PBE+D3(BJ) run on MgGeO3 (No. 99) finished: a-axis length = 3.493 Å, lattice parameter c = 4.672 Å, D_calc = 4.222 g cm⁻³, average nearest-neighbor distance = 1.866 Å, shortest bond length from Mg to its first coordination sphere = 2.083 Å, longest Mg–neighbour distance in the first coordination sphere = 2.083 Å [expt.: MgGeO3 (ilmenite, R-3): density = 4.97 g/cm³]
PBEsol run on TiSi (No. 65), uniaxial strain ∥ [001]: -2% finished: a-axis length = 3.635 Å, unit-cell edge length b = 4.167 Å, lattice parameter c = 3.713 Å, D_calc = 4.485 g cm⁻³, average nearest-neighbor distance = 2.598 Å, shortest bond length from Ti to its first coordination sphere = 2.598 Å [expt.: unstrained TiSi (orthorhombic, Pnma): density = 4.24 g/cm³]
PBE run on Fe3Co4Ni2Si3 (P-3m1), +2% biaxial strain in the (0001) plane finished: a-axis length = 4.052 Å, lattice parameter c = 9.638 Å, D_calc = 7.328 g cm⁻³, average nearest-neighbor distance = 2.390 Å, shortest bond length from Si to its first coordination sphere = 2.355 Å, longest Si–neighbour distance in the first coordination sphere = 2.841 Å
PBEsol run on SrMnCO2 (No. 47), uniaxial strain ∥ [100]: +1% finished: a-axis length = 3.728 Å, unit-cell edge length b = 3.870 Å, lattice parameter c = 3.944 Å, D_calc = 5.445 g cm⁻³, average nearest-neighbor distance = 2.064 Å, shortest bond length from O to its first coordination sphere = 1.935 Å
PBEsol run on BeCdNF (No. 156), at 5 gigapascals (remark: doubtful) finished: a-axis length = 3.373 Å, ⟨d_NN⟩ (F site, 3-fold coordination) = 2.056 Å
PBE+U run on CsCrS2O8 (P321) finished: a-axis length = 5.170 Å, lattice parameter c = 8.748 Å
PBEsol run on GaB3As2Sb2 (No. 156), uniaxial strain ∥ [0001]: +1.6% finished: a-axis length = 3.666 Å, lattice parameter c = 12.48 Å, D_calc = 5.665 g cm⁻³, average nearest-neighbor distance = 2.189 Å, shortest bond length from As to its first coordination sphere = 2.097 Å, longest As–neighbour distance in the first coordination sphere = 2.357 Å
PBE+D3(BJ) run on Nb2Mo2SSe7 (No. 156), under biaxial strain of +0.5% in the (0001) plane finished: a-axis length = 3.352 Å, lattice parameter c = 25.00 Å, D_calc = 6.569 g cm⁻³, average nearest-neighbor distance = 2.542 Å, shortest bond length from Mo to its first coordination sphere = 2.541 Å, longest Mo–neighbour distance in the first coordination sphere = 2.543 Å
r²SCAN run on W3Mo5N8 (No. 187), at 20 gigapascals finished: a-axis length = 2.800 Å, lattice parameter c = 22.67 Å, D_calc = 12.34 g cm⁻³, average nearest-neighbor distance = 2.129 Å, shortest bond length from Mo to its first coordination sphere = 2.108 Å, longest Mo–neighbour distance in the first coordination sphere = 2.178 Å
PBEsol run on MnFeNi (No. 156), uniaxial strain ∥ [0001]: -0.75% finished: a-axis length = 2.431 Å, lattice parameter c = 5.934 Å, D_calc = 9.270 g cm⁻³, average nearest-neighbor distance = 2.364 Å, shortest bond length from Ni to its first coordination sphere = 2.431 Å, longest Ni–neighbour distance in the first coordination sphere = 2.474 Å
PBEsol run on NiAuSn8 (C222), -1.5% uniaxial strain along [010] finished: a-axis length = 6.433 Å, unit-cell edge length b = 11.26 Å, lattice parameter c = 6.442 Å, D_calc = 8.582 g cm⁻³, average nearest-neighbor distance = 2.709 Å, shortest bond length from Ni to its first coordination sphere = 2.690 Å
PBE run on marcasite-type RuSb2 (No. 58), under biaxial strain of +1.2% in the (001) plane finished: a-axis length = 6.090 Å, unit-cell edge length b = 6.824 Å, lattice parameter c = 3.205 Å, D_calc = 8.592 g cm⁻³, average nearest-neighbor distance = 2.679 Å, shortest bond length from Ru to its first coordination sphere = 2.679 Å [expt.: RuSb2 (Pnnm): a = 5.951, b = 6.674, c = 3.179 Å (X-ray diffraction, on the paper's own axes); unstrained RuSb2 (loellingite, Pnnm): density = 9.063 g/cm³ (298 K)]
PBEsol run on 1T-RhTe2 (P-3m1), -1.2% biaxial strain in the (0001) plane finished: a-axis length = 3.861 Å, lattice parameter c = 5.373 Å, D_calc = 8.573 g cm⁻³, average nearest-neighbor distance = 2.627 Å, shortest bond length from Rh to its first coordination sphere = 2.627 Å, longest Rh–neighbour distance in the first coordination sphere = 2.627 Å [expt.: unstrained RhTe2 (CdI2 type, P-3m1): a = 3.92 Å (high-temperature phase); unstrained RhTe2 (P-3m1): density = 8.26 g/cm³ (X-ray density)]
PBE+U run on Mg2MnGaO5 (No. 46) finished: a-axis length = 13.55 Å, unit-cell edge length b = 5.297 Å, lattice parameter c = 5.397 Å
PBEsol run on InBiPBr, 2D form finished: a-axis length = 4.004 Å, average nearest-neighbor distance = 2.805 Å, out-of-plane distance between the outermost atoms = 4.885 Å, shortest bond length from P to its first coordination sphere = 2.731 Å, longest P–neighbour distance in the first coordination sphere = 2.873 Å
PBEsol run on ZrTiS2Se2, 2D form finished: a-axis length = 3.550 Å, unit-cell edge length b = 6.149 Å, average nearest-neighbor distance = 2.485 Å, out-of-plane distance between the outermost atoms = 3.050 Å, shortest bond length from S to its first coordination sphere = 2.420 Å, longest S–neighbour distance in the first coordination sphere = 2.510 Å
r²SCAN run on CoNiPAs (No. 25) finished: a-axis length = 3.475 Å, unit-cell edge length b = 4.953 Å, lattice parameter c = 5.988 Å, D_calc = 7.203 g cm⁻³, average nearest-neighbor distance = 2.324 Å, shortest bond length from Co to its first coordination sphere = 2.287 Å
LDA run on ReRu9 (P-6m2), +0.5% biaxial strain in the (0001) plane finished: a-axis length = 2.693 Å, lattice parameter c = 21.07 Å, D_calc = 13.76 g cm⁻³, average nearest-neighbor distance = 2.614 Å, shortest bond length from Re to its first coordination sphere = 2.639 Å, longest Re–neighbour distance in the first coordination sphere = 2.693 Å
PBE run on LuNi2B2C (No. 139) finished: a-axis length = 3.471 Å, lattice parameter c = 10.55 Å, D_calc = 8.513 g cm⁻³, average nearest-neighbor distance = 1.849 Å, shortest bond length from C to its first coordination sphere = 1.492 Å, longest C–neighbour distance in the first coordination sphere = 1.492 Å [expt.: a = 3.464, c = 10.631 Å (diffraction)]
PBEsol run on Cd3SSeTe (P1), Cm order with 71% unlike pairs finished: a-axis length = 4.340 Å, unit-cell edge length b = 6.118 Å, lattice parameter c = 7.518 Å, D_calc = 5.526 g cm⁻³, average nearest-neighbor distance = 2.595 Å
PBEsol run on MnFePtNi9 (No. 99), under biaxial strain of -0.8% in the (110) plane finished: a-axis length = 3.531 Å, lattice parameter c = 10.52 Å, D_calc = 10.56 g cm⁻³, average nearest-neighbor distance = 2.458 Å, shortest bond length from Fe to its first coordination sphere = 2.441 Å, longest Fe–neighbour distance in the first coordination sphere = 2.514 Å
PBEsol run on ZrTa2 (I4/mmm), +3% uniaxial strain along [001] finished: a-axis length = 3.313 Å, lattice parameter c = 10.56 Å, D_calc = 12.98 g cm⁻³, average nearest-neighbor distance = 2.850 Å, shortest bond length from Ta to its first coordination sphere = 2.766 Å, longest Ta–neighbour distance in the first coordination sphere = 3.376 Å
PBE+D3(BJ) run on Mo2SeTe3 (P3m1) finished: a-axis length = 3.440 Å, lattice parameter c = 13.44 Å, D_calc = 7.880 g cm⁻³, average nearest-neighbor distance = 2.657 Å, shortest bond length from Te to its first coordination sphere = 2.706 Å, longest Te–neighbour distance in the first coordination sphere = 2.718 Å
PBEsol run on Cs2CuAlCl6 (No. 164) finished: a-axis length = 7.106 Å, lattice parameter c = 5.973 Å, D_calc = 3.617 g cm⁻³, average nearest-neighbor distance = 2.600 Å